Within HSE06, a 2D slab of rhombohedral Sb2Se3 (2 ML) (remark: doubtful: the step to a band edge, which was taken from another method's bands, may not hold here) is found to have an ionization potential (IP) of 5.34 eV. In experiments on Sb2Se3 (orthorhombic, Pbnm setting, Pnma), the ionisation energy is 5.13 eV ((100) face, XPS valence band edge and secondary electron cut-off). Within HSE06@PBE, the (100) surface of tetragonal GeO2 (11.1 Å thick) is found to have an ionization potential (IP) of 9.76 eV.